the study of a defect in HSE06 (in r²SCAN+rVV10's lattice) gives an interstitial H atom in HfTa2O11P2F2 (space group P21) an E_f(H_i⁺, EF = E_VBM) from HSE06 referenced to H2(g) of -2.71 eV.
HSE predicts that ZrW2O8 (space group P213) has a theoretical minimum direct band gap of 5.28 eV. As measured, it has an optical gap of 4.0 eV (at an unstated temperature).